Calculated properties

When Sc5Bi4Se (Immm, No. 71) is calculated with DFT (LDA) (remark: doubtful: it includes the strain energy of another functional's geometry), the formation energy is -0.94 eV/atom.
We ran DFT-PBEsol on Ca6SSe3Te2 (C2/m) and found that its hole mass (harmonic mean over directions) is 0.365 m_e.
When USb (P6_3/mmc, No. 194) (starting from the NiAs-type structure) is calculated with PBEsol+SOC, the density of states within about 0.2 eV of the Fermi level is 2.306 states/eV per atom, the largest spin moment on one atom is 2.118 μB, the largest orbital moment on one atom, in size is 1.842 μB and the energy relative to the rocksalt structure is 137.8 meV/atom. Experimentally, USb (NaCl type, Fm-3m) has an ordered moment of 2.82 μB (for U, extrapolated to 0 K, neutron diffraction).
When Cu2ZnSnS4 (Aem2, No. 39) is calculated with DFT (LDA), the computed band gap is 0.00 eV.
We ran r2SCAN+D3(BJ) on ordered Zr0.5Ti0.5Te2 (P2/m, No. 10) (+1% [001] uniaxial strain) and found that its longest distance from Ti to its first shell of neighbours is 2.807 Å and its mean transverse strain is -0.211 %.
When TiTe (I41md) is calculated with SCAN+rVV10, the volume is 20.6 Å³/atom. In experiments on TiTe (P63/mmc), the volume is 20.34 Å³/atom (diffraction).
We ran PBEsol+U on LaMnSbO6 (P312, No. 149) (remark: doubtful) and found that its hole mass (harmonic mean over directions) is 3.650 m_e.
We ran HSE03 on LaYFe2CSi2 (Cm, No. 8) and found that its volume is 16.2 Å³/atom.
We ran MEAM (force field) on CoPt7 (Fm-3m) and found that its volume is 14.7 Å³/atom.
When CoRu2Sb (Fm-3m, No. 225) (+3% equibiaxial strain in (111), other strain components zero) is calculated with r2SCAN+rVV10, the magnetic moment is 0.61 μB/atom.
We ran SOGGA11 on Ir4Pt5 (I4/mmm, No. 139) (remark: doubtful: it includes the strain energy of another functional's geometry) and found that its formation energy is 0.08 eV/atom.
We ran DFT-PBEsol on NbRuCoAl (F-43m, No. 216) and found that its magnetic moment is 0.24 μB/atom.
We ran DFT-PBEsol on rock salt GaTe (Fm-3m, No. 225) and found that its bulk modulus is 59 GPa. When GaTe (C2/m) is measured, the bulk modulus is 36.1 GPa (high-pressure diffraction).
When CoNi2CuSn4 (P3m1, No. 156) is calculated with r2SCAN+rVV10, the density of states within about 0.2 eV of the Fermi level is 0.548 states/eV per atom.
When C20H14N2O8 (P-1) (at 4 GPa) is calculated with r2SCAN+D3(BJ) (remark: without LO-TO splitting), the highest zone-center phonon is 3263 cm-1.
We ran DFT-HSE06 on ZrCo2Al (P4/mmm) (P4/mmm order with 67% unlike pairs) (remark: doubtful: it includes the strain energy of another functional's geometry) and found that its energy relative to the Fm-3m order is 96.91 meV/atom.